Calculated properties

When L12 PdCu3 in Pm-3m (+1% biaxial strain in the (111) plane) is calculated with WC, the atomic volume is 12.5 A^3/atom. In experiments on unstrained PdCu3 (Pm-3m), the volume is 12.56 Å³/atom (diffraction).

We ran r2SCAN meta-GGA on Fe1 Mn2 Ni1 in P4mm (+4.5% [100] uniaxial strain) and found that its density of electronic states g(E) within roughly 0.2 eV on either side of the Fermi level is 1.123 states/eV per atom, its Fermi-surface average of v<sub>F</sub> is 2.374 10⁵ m/s, its spin polarization around the Fermi energy is 6.95 % and its highest spin magnetic moment among all atomic sites is 3.177 μB.